Computed values

Compound  Space group  Case  Functional  Remark  Result  lab value
MgTiAuZn  F$\bar{4}$3m, No. 216  -  HSE06  -  lowest zone-center optical phonon frequency (negative if imaginary) 101.0 cm^-1  -
Sr$_2$PdAgN  P4/mmm, No. 123  -  PBEsol  -  resistivity ρ at 300 K 22.0 micro-ohm cm  -
NiPdAg$_4$  Pmmm, No. 47  -  PBEsol+SOC  -  N(E) within ~0.2 eV of E$_F$ 0.518 states/eV per atom  -
KSbS$_2$  P$\bar{3}$m1, No. 164  -  HSE06  -  volume 26.2 A^3/atom  -
Ti2PtAgAl2  P-6m2  -  PBEsol+SOC  doubtful: it includes the strain energy of another functional's geometry  E$_{form}$ -0.55 eV atom⁻¹  -
AgMn2GaSe4  I-42m  -  HSE06  not the ground state  magnetization M 1.25 μ_B/atom  -
hafnon (HfSiO$_4$)  -  -  r2SCAN  -  lowest zone-center optical phonon frequency (negative if imaginary) 147.1 cm^-1; orientation-averaged phonon thermal conductivity at 300 K 20.17 W m-1 K-1; κ$_{ph}$(300 K) perpendicular to the c axis 19.54 W m-1 K-1; lattice thermal conductivity parallel to c (300 K) 21.43 W m-1 K-1; isotopically pure lattice thermal conductivity κ$_{pure}$ at 300 K, averaged over x, y and z 20.31 W m-1 K-1  thermal conductivity = 13.3 W/(m K) (polycrystal, 97.6% dense, 303 K, laser flash and hot disk)
In$_2$PSb  C2/m, No. 12  -  r2SCAN  without LO-TO splitting  highest optical phonon frequency at Γ 186 cm^-1  -
TiSi2C3  I-4m2  +1.5% uniaxial strain along [001], other dimensions held  LDA  -  total energy per atom referenced to zero strain 2.313 meV atom⁻¹; tension-positive uniaxial stress 5.040 GPa  -
NaLiBe$_2$Bi$_2$  P$\bar{3}$m1, No. 164  -  TASK  doubtful  m$_e$* 0.17 mₑ  -
NbWIr$_6$  P$\bar{6}$m2, No. 187  -  r2SCAN+D3(BJ)  -  calculated energy gap 0.00 eV  -
TiAgZnAl  F$\bar{4}$3m, No. 216  -  PBEsol  -  bulk modulus 121 GPa  -